DFT results

We ran DFT (r2SCAN) on orthorhombic CaPdGa2Al [Imm2] and found that its electric field gradient (EFG) V_zz at calcium nuclei is 1.91 ×10²¹ V/m², its asymmetry parameter of the electric field gradient at Ca is 0.02, its modulus of the calcium nuclear quadrupole coupling e²Qq/h is 1.88 MHz, its highest ν_NQR(Ca) is 0.404 MHz, its electric field gradient (EFG) V_zz at palladium nuclei is 3.52 ×10²¹ V/m² and its asymmetry parameter of the electric field gradient at Pd is 0.98.
When cubic BaRu4Sb12 [Im-3] is calculated with DFT (r2SCAN), the density of states at the Fermi energy is 0.38 per eV per atom.
We ran r2SCAN+rVV10 on rhombohedral Pd3AuBi6Sb2 [R-3] and found that its average Bader volume of Pd is 20.7 Å^3, its average Bader volume of Au is 24.6 Å^3, its average Bader volume of Bi is 27.3 Å^3 and its average Bader volume of Sb is 26.9 Å^3.
We ran DFT (r2SCAN) on Sc5MgAu4 [P4/mmm] and found that its volume is 20.1 Å³ per atom.
We ran DFT (r2SCAN) on tetragonal VPd14Zn [P4/mmm] and found that its net magnetization is 0.03 μB/atom.
We ran DFT (r2SCAN) on monoclinic AgZnGa2 [C2/c] and found that its bulk modulus is 69 GPa.
When orthorhombic Hf6MoIr5 [Cmmm] is calculated with DFT (r2SCAN), the interband ε_2 averaged over 800–2500 nm is 23.
We ran DFT (r2SCAN) on orthorhombic Y3Rh2Si3 [Cmcm] and found that its plasma frequency ω_p is 2.27 eV, its rms band velocity at the Fermi level is 2.79 ×10⁵ m/s, its product of electrical resistivity ρ and carrier mean free path λ is 28.4 ×10⁻¹⁶ Ω m², its min. plasma freq. is 1.86 eV, its largest principal value of ω_p is 2.80 eV and its best-axis ρλ is 19.8 ×10⁻¹⁶ Ω m².
When orthorhombic BaAl4Se7 [Pmn2_1] is calculated with r2SCAN+rVV10, the average Bader volume of Ba is 30.2 Å^3, the average Bader volume of Al is 6.1 Å^3 and the average Bader volume of Se is 36.7 Å^3.
We ran DFT (r2SCAN) on orthorhombic La5CoGe2 [Pbam] and found that its E_f is -0.60 eV per atom.
When telluronevskite (Bi3TeSe2) [P-3m1] is calculated with r2SCAN+rVV10, the volume is 31.7 Å³ per atom.
We ran DFT (r2SCAN) on monoclinic Cs2TeO2F4 [C2/m] and found that its mean Bader effective charge Q_B of Cs is 0.93 e, its mean Bader effective charge Q_B of Te is 3.50 e, its mean Bader effective charge Q_B of O is -1.17 e and its mean Bader effective charge Q_B of F is -0.75 e.
We ran r2SCAN+rVV10 on monoclinic HfNbS4 [P2/m] and found that its reflectance (λ = 450 nm) is 27 %, its reflectance (λ = 550 nm) is 38 %, its reflectance (λ = 633 nm) is 34 % and its reflectance (λ = 650 nm) is 33 %.
We ran DFT (r2SCAN) on orthorhombic CrRuP2 [Cmc2_1] and found that its slope of ln(magnetic moment) vs. ln(volume) is 1.81 and its B is 141 GPa.
When tetragonal Sr2MgIr4Ge3 [P-4m2] is calculated with DFT (r2SCAN), the strontium 4d density of states at the Fermi energy per eV per strontium atom is 0.29, the iridium 5d density of states at the Fermi energy per eV per iridium atom is 0.36, the germanium 4s density of states at the Fermi energy per eV per germanium atom is 0.055 and the germanium 4p density of states at the Fermi energy per eV per germanium atom is 0.26.
When monoclinic TlBr4 [C2/m] is calculated with r2SCAN+rVV10, the volume is 37.8 Å³ per atom.
We ran DFT (r2SCAN) on Sc2Rh3In2 [R-3m] and found that its dip position in the reflection spectrum is 400 nm and its reflectivity at the bottom of the spectral dip is 36 %.
When tetragonal Sc2FeIr5B2 [P4/mbm] is calculated with DFT (r2SCAN), the volume is 13.3 Å³ per atom. When Sc2FeIr5B2 (P4/mbm) is measured, the volume is 13.30 Å³/atom (diffraction).
We ran r2SCAN+rVV10 on LaRh4Bi12 [Im-3] and found that its color coordinate L* is 83, its a* is 1, its CIE b* is 3 and its chroma C* is 3.
We ran DFT (r2SCAN) on orthorhombic Ag2CuF4 [Cmmm] and found that its electron density-of-states effective mass is 4.7 m₀, its effective density of states for electrons at T = 300 K is 2.5e+20 per cm³, its ΔE to next CB (same spin) is 0.34 eV, its hole mass is 7.7 m₀, its hole density-of-states effective mass is 11 m₀ and its effective density of states in the valence band at 300 K is 9.6e+20 per cm³.
We ran DFT (r2SCAN) on orthorhombic MgZrPt [Pnma] and found that its plasma frequency ω_p is 3.24 eV, its rms band velocity at the Fermi level is 3.83 ×10⁵ m/s, its product of electrical resistivity ρ and carrier mean free path λ is 19.2 ×10⁻¹⁶ Ω m², its min. plasma freq. is 3.07 eV, its largest principal value of ω_p is 3.55 eV and its best-axis ρλ is 15.9 ×10⁻¹⁶ Ω m².
When monoclinic K3Cu3Nb2S8 [C2/c] is calculated with r2SCAN+rVV10, the volume is 24.3 Å³ per atom.
We ran r2SCAN+U on monoclinic SrTiF5 [P2_1/c] and found that its volume is 13.7 Å³ per atom.
When monoclinic Na3NbF7 [Cm] is calculated with DFT (r2SCAN), the distance to the convex hull is 8 meV per atom, the cohesive energy is 4.60 eV per atom and the ρ is 3.30 g/cm^3.